Simulation summary

DFT (r2SCAN) run on LuYRh2 (P4/mmm) finished: formation energy = -0.94 eV/atom
r2SCAN+D4 run on LiTe₂Cl₃ (C2/m) finished: formation energy = -0.95 eV/atom
HSE06+D3 run on LiCaN (Pnma) finished: formation energy = -0.81 eV/atom; vs observed: formation enthalpy -217 kJ/mol (powder, high-temperature oxide melt drop solution calorimetry)
DFT (r2SCAN) run on LiMg (Fd-3m) finished: formation energy = -0.03 eV/atom